Compound, Symmetry, System, measured, Method, Remark, Highest optical phonon frequency at Γ [cm^-1]
orthorhombic hafnium monosilicide, Cmmm, -, -, DFT (PBEsol), without LO-TO splitting, 318
TiNbAl2, Fm-3m, -, -, MACE-MPA-0 (machine-learned potential), without LO-TO splitting, 264
rhombohedral TiAl₂BaO₆, R32, -, -, rigid-ion Morse (force field), without LO-TO splitting, 847
orthorhombic Os₂ThB₂, Fddd, "biaxial ε_∥ = +0.5%, (010) plane", -, DFT (PBEsol), without LO-TO splitting, 808
cubic AgNi₂Te₄, Fd3̄m, -, -, PET-OMat-S (machine-learned potential), without LO-TO splitting, 217
trigonal tellurium, -, uniaxial strain ∥ [112̄0]: +0.8%, "unstrained Te (trigonal, P3121): highest zone-centre phonon = 140 cm⁻¹ (300 K, Raman scattering)", PET-OMAD-S+D3(BJ) (machine-learned potential), doubtful; without LO-TO splitting, 107
monoclinic ordered Ta₁.₆Nb₀.₄C, C2/m, -, -, PET-OMat-S (machine-learned potential), without LO-TO splitting, 663
Ga2AlPAs2, P3m1, -, -, r2SCAN meta-GGA, without LO-TO splitting, 416
rhombohedral Sc₄YN₅, R3̄m, -, -, SevenNet-0 (machine-learned potential), without LO-TO splitting, 641
1T-palladium ditelluride, -, -, -, DFT (PBE), without LO-TO splitting, 174
tetragonal ZnCdMg₂O₄, P4/mmm, -, -, DFT (PBEsol), without LO-TO splitting, 563
tetragonal ordered Sn₀.₅Ge₀.₅S, P4/mmm, -, -, DFT (PBEsol), without LO-TO splitting, 170
As2Se5, Fdd2, -, -, PET-OMAD-S (machine-learned potential), without LO-TO splitting, 282
hexagonal germanium carbide, P6₃/mmc, 1.5 GPa, -, GFN1-xTB (tight binding), without LO-TO splitting, 823
trigonal FeW₃B₈, P3m1, -, -, SevenNet-l3i5 (machine-learned potential), without LO-TO splitting, 947
tetragonal Ti₂SrSnO₆, P4mm, -, -, MACE-MPA-0 (machine-learned potential), doubtful: it relaxed to a cell whose proportions differ from the given one's by over 8%; without LO-TO splitting, 851